CaAlO(BO$_3$) (space group Pccn) by r²SCAN, of the electrons alone, at long wavelengths → refractive index anisotropy (Δn) 0.048, refraction index 1.598
Na$_2$NiTiO$_4$ (space group Pbcm) by HSE06, on the structure from r²SCAN+U, of the electrons alone, at long wavelengths → refractive index anisotropy (Δn) 0.337, refraction index 1.956
Ta2W2O11 (space group C2) by r²SCAN+U, of the electrons alone, at long wavelengths → refractive index anisotropy (Δn) 0.111, refraction index 2.207
silicon dioxide (space group I$\bar{4}$3m) by r²SCAN, of the electrons alone, at long wavelengths → refractive index anisotropy (Δn) 0.000, refraction index 1.372; vs measured: SiO2 (quartz (amethyst), P3121): size of the birefringence 0.009 (single crystal); SiO2 (quartz, P3121): refractive index 1.544 (optical frequencies)
NdAsSe (space group Pnma) by r²SCAN, of the electrons alone, at long wavelengths → refractive index anisotropy (Δn) 0.485, refraction index 3.688
gallium vanadate (space group Cc) by r²SCAN, of the electrons alone, at long wavelengths → refractive index anisotropy (Δn) 0.069, refraction index 1.787
yttrium zirconate (space group P$\bar{1}$) by r²SCAN, of the electrons alone, at long wavelengths → refractive index anisotropy (Δn) 0.024, refraction index 2.066
aluminum oxide hydroxide (space group Cmc2$_1$) by r²SCAN, of the electrons alone, at long wavelengths → refractive index anisotropy (Δn) 0.023, refraction index 1.652; vs measured: refractive index 1.661 (at 589 nm, greatest principal value, optical mineralogy); AlO(OH) (diaspore, Pnma): size of the birefringence 0.048 (single crystal, at 589 nm)